r2SCAN meta-GGA predicts that Ir2O3 (space group #14) has a density of 12.97 g/cm³, an energy above competing phases of 75 meV/atom, a cohesive energy of 5.33 eV/atom and a states at Fermi level of 0.54 per eV per atom. r²SCAN+rVV10 gives MnTiTe2 (space group Pc) a calculated least direct gap of 0.47 eV. r2SCAN meta-GGA predicts that the (001) surface of Li5BO4 (space group Pbca) has a surface energy of 0.69 J/m². r²SCAN+rVV10 gives SiS2 (space group Pmc21) (no spin) a volume of 21.6 Å³ per atom. In experiments on SiS2 (I-42d), the volume is 21.34 Å³/atom (diffraction). DFT (PBEsol) predicts that Co2Ni6Cu2H5 (space group P-3m1) has a largest atomic moment of 1.67 μB and a lead of parallel spins over the best other order of -7 meV per magnetic atom. r2SCAN meta-GGA predicts that Li6Mn2ON2S (space group #2) has a formation energy of -1.10 eV per atom. r2SCAN meta-GGA gives Sr3N2 (space group R-3c) a shear modulus of 27 GPa and a Young's modulus of 70 GPa. r²SCAN+DMFT at 600 K with a fixed double counting gives V2Mn3Ge (space group P63/mmc) a magnetic ions' share of the states at the poorer edge of the gap by DMFT, taken as 0 if there is no gap or a wide band sets it of 0.00 %. GW (G0W0 from r²SCAN) gives NaLiTi2H2F12 (space group #15) a calculated band gap of 9.26 eV. r²SCAN+rVV10 predicts that Mg2SeBr2 (space group #166) has a volume of 24.0 Å³ per atom. r²SCAN+rVV10 predicts that CSe2 (space group #12) (spin-paired calculation) has a density of 4.34 g/cm³, a cohesive energy of 3.86 eV/atom and a states at Fermi level of 0.024 per eV per atom. r²SCAN+rVV10 gives Ti2SiO6 (space group #2) a volume of 11.3 Å³ per atom. r²SCAN+U predicts that Sr3MnAsF5 (space group R-3m) has a bulk modulus of 64 GPa. r²SCAN+U gives BaLa2MnO6 (space group #8) a volume of 15.9 Å³ per atom. r2SCAN meta-GGA predicts that Co3Ni4Pt (space group #47) has a volume of 11.4 Å³ per atom. r²SCAN+rVV10 predicts that TiWO5 (space group #2) has a density of 6.62 g/cm³, an energy above competing phases of 32 meV/atom and a cohesive energy of 6.69 eV/atom. r²SCAN+U predicts that MgScTaO5 (space group P21/c) has a density of 5.44 g/cm³. r²SCAN+rVV10 predicts that BiTi2O6 (space group #12) has a density of 6.32 g/cm³, an energy above competing phases of 46 meV/atom and a cohesive energy of 5.89 eV/atom. r²SCAN+rVV10 predicts that Y2Cr2S5 (space group Pbam) has a density of 4.11 g/cm³, an energy above competing phases of 85 meV/atom, a cohesive energy of 5.17 eV/atom and a states at Fermi level of 0.39 per eV per atom. r2SCAN meta-GGA predicts that the (1-10) face of Co3NiAlSi3 (space group #1) (spin-paired calculation) has a surface energy of 2.33 J/m². HSE06 hybrid DFT gives LiSi2N3 (space group #60) a calculated least direct gap of 6.66 eV, a density of 2.99 g/cm³ and an energy above competing phases of 12 meV/atom. r²SCAN+rVV10 gives NbRuWTe6 (space group #8) a magnetic moment of 0.00 μB per atom. r2SCAN meta-GGA gives Sc4ZrO2N4 (space group #12) a magnetic moment of 0.00 μB per atom. r²SCAN+rVV10 gives Ga8O5(BO4)(BO3)3 (space group #8) a formation energy of -2.27 eV per atom.